Simulation summary

DFT (PBEsol) run on HfSnO4 [Pmc21, #26] (remark: doubtful) finished: electron effective mass = 0.58 m_0
DFT (PBEsol) run on CaCu5-type LaNi5 [P6/mmm], at 8 GPa finished: volume = 13 A^3/atom [experiment: LaNi5 (P6/mmm) at ambient pressure: volume = 14.46 Å³/atom (diffraction)]
r2SCAN meta-GGA run on B1 InSb, +0.5% uniaxial strain along [111] finished: volume = 28 A^3/atom [experiment: unstrained InSb (F-43m): volume = 33.98 Å³/atom (diffraction)]
PBE+D3(BJ) run on HfZrS2Se2 [P3m1, #156], +1.2% biaxial strain in the (0001) plane finished: a-axis lattice constant = 3.715 Å, unit-cell parameter c = 11.74 Å, volumetric mass density = 5.820 g cm⁻³, average nearest-neighbor distance = 2.597 Å, distance from zirconium to the closest atom in its first coordination shell = 2.557 Å, longest Zr–neighbour distance in the first coordination sphere = 2.698 Å
WC run on Rb2HCl [P4/mbm] finished: computed energy gap = 3.2 eV
r2SCAN meta-GGA run on TaNbP2 [Imm2, #44], -2.4% biaxial strain in the (010) plane finished: volume = 15 A^3/atom
DFT-LDA run on Ga2AlPAs2 [P3m1, #156], +1% biaxial strain in the (0001) plane, other dimensions held finished: computed direct band gap = 0.508 eV
PBEsol+D3(BJ) run on CdAlS2Cl [P2/m] finished: computed direct band gap = 1.664 eV
PBEsol+D3 run on AuSn3 [Pm-3m, #221] finished: computed energy gap = 0.0 eV
DFT-LDA run on Al4Se3S [P3m1, #156], -1.5% biaxial strain in the (0001) plane finished: volume = 23 A^3/atom
DFT (PBE) run on FePtPd [Imm2, #44], on the lattice of FePtNi finished: average nearest-neighbor distance = 2.601 Å, mean distance d_avg of the 12 nearest atoms from the Pd site = 2.645 Å
DFT (PBEsol) run on La2O3 [P6/mmm], +1% biaxial strain in the (0001) plane finished: strain energy Es = 2.121 meV atom⁻¹, ⟨σ∥⟩ (tension positive) = 1.676 GPa
CHGNet 0.3.0 (machine-learned potential) run on MoSeTe, sheet, +0.75% biaxial strain in its plane finished: strain energy Es = 0.745 meV atom⁻¹, average in-plane stress σ2D (+ tensile, − compressive) = 0.422 N/m
DFT-LDA run on hcp Ag, -2% biaxial strain in the (0001) plane finished: volume = 16 A^3/atom [experiment: unstrained Ag (P63/mmc): volume = 17.81 Å³/atom (diffraction)]
DFT (PBEsol) run on ferroelectric LiNbO3 [R3c], started as Cc finished: static relative permittivity = 39 [experiment: static permittivity = 28 (single crystal, 298 K, component along modulating field)]
SevenNet-0 (machine-learned potential) run on ScInO3 [R32] finished: lowest zone-center optical phonon frequency (negative if imaginary) = 146.6 cm^-1